Calculated properties

At the r2SCAN level, BaCdOSe [P6₃mc] (-0.75% biaxial strain parallel to (0001)) shows a static permittivity of 10.9. At the r2SCAN level, MgAl₂S₄ [P4̄2m] shows a static permittivity of 6.9. At the r2SCAN level, α-quartz SiO₂ [P3₂21] shows a static permittivity of 4.5. Measurements on SiO2 (P3221) find a static permittivity of 4.6 (quartz, at 1 kHz). According to PBEsol, BeCd₂ZnTe₄ [I4̄] has a static permittivity of 11.3. According to PBEsol, Fr₄ZnAsP [R3m] (remark: doubtful) has a static permittivity of 10.1. At the PBEsol level, K₂NaSc₃Se₆ [Cm] shows a static permittivity of 16.7. According to r2SCAN, KSeO₂H [P2₁/m] has a static permittivity of 5.0. At the PBEsol level, Cs₂PdSe₂ [Immm] (remark: doubtful) shows a static permittivity of 10.3. According to r2SCAN+D4, ordered Mg₀.₅Zn₀.₅Te [P4̄m2] (-0.75% biaxial strain parallel to (001)) has a static permittivity of 8.7. At the PBEsol level, FrBrCl [C2/m] (at 2 GPa) shows a static permittivity of 8.1. At the PBEsol level, K₂HgSiSe₄ [I4̄2m] (under uniaxial strain of +2.4% in the [001] direction) shows a static permittivity of 11.7. According to PBEsol, NaBiZr₂O₆ [R3] has a static permittivity of 33.6. According to r2SCAN, rock-salt CaO [Fm-3m] (+1.6% biaxial strain in the (111) plane, other dimensions held) has a static permittivity of 15.5. In the lab, unstrained CaO (Fm-3m) shows a static permittivity of 11.1 (infrared dielectric response). According to r2SCAN, Ca₃WO₆ [P2₁/c] (+0.75% shear, axes [100] and [010]) has a static permittivity of 24.0. As measured, unstrained Ca3WO6 (P21/c) has a static permittivity of 15.3 (polycrystal, microwave dielectric measurement). At the PBEsol level, ordered MgSn₀.₅Ge₀.₅N₂ [Pmn2₁] (under uniaxial strain of -1% in the [100] direction) shows a static permittivity of 9.8. According to PBEsol, NaBC [P63/mmc] (-1.5% biaxial strain in the (0001) plane) (remark: doubtful) has a static permittivity of 11.5. At the PBEsol level, Ga2O3 [Pbcn] (+2% biaxial strain in the (100) plane, other dimensions held) shows a static permittivity of 18.6. Measurements on unstrained Ga2O3 (C2/m) find a static permittivity of 10 (approximate). According to PBEsol, NaLuS₂ [R3̄m] (+3% biaxial strain parallel to (0001)) has a static permittivity of 14.5. According to r2SCAN, RbSbO₂ [C2/c] has a static permittivity of 9.3. According to PBEsol, tetragonal SrMoO₄ ((001) biaxial strain, ε∥ = +1.5%, ε⊥ = 0) has a static permittivity of 10.5. In the lab, unstrained SrMoO4 (I41/a) shows a static permittivity of 9.49 (ceramic, microwave frequency). At the r2SCAN level, BeZn3S4 [P-43m] (+1.6% uniaxial strain along [001], other dimensions held) shows a static permittivity of 8.5. At the PBEsol level, TaPO5 [P4/nmm] (at 5 GPa) shows a static permittivity of 13.6. According to PBEsol, diamond (C) (under uniaxial strain of +1.2% in the [111] direction) has a static permittivity of 5.8. Experiment gives unstrained C (diamond, Fd-3m) a static permittivity of 5.7 (CVD). According to r2SCAN, AgF₂H [P6₃/mmc] has a static permittivity of 10.8. At the PBEsol level, Mg3ZnTe4 [P-43m] shows a static permittivity of 8.8. According to r2SCAN+D3(BJ)-ATM, scheelite-type LaAsO₄ (at 1.5 GPa) has a static permittivity of 14.1. At the PBEsol level, MgCd₂S₃ [P3̄m1] ((0001) biaxial strain, ε∥ = +4.5%, ε⊥ = 0) shows a static permittivity of 48.6. According to PBEsol, Cu4Zn2Si2Se5S3 [P1] (remark: doubtful) has a static permittivity of 10.8. At the r2SCAN level, Ba₃Sc₂Cu₂O₅S₂ [I4/mmm] (under uniaxial strain of -2.25% in the [001] direction) shows a static permittivity of 21.6. According to r2SCAN, Cs2CaMgAs2 [P-4m2] has a static permittivity of 11.4. At the r2SCAN level, 8H-SiC [P63mc] (+3% uniaxial strain along [1-100], other dimensions held) shows a static permittivity of 10.1. Experiment gives unstrained SiC (phase not stated) a static permittivity of 10.1 (298 K). According to r2SCAN+D3(BJ), NaO₂Cl [C2/c] (under uniaxial strain of -0.5% in the [001] direction) has a static permittivity of 4.4.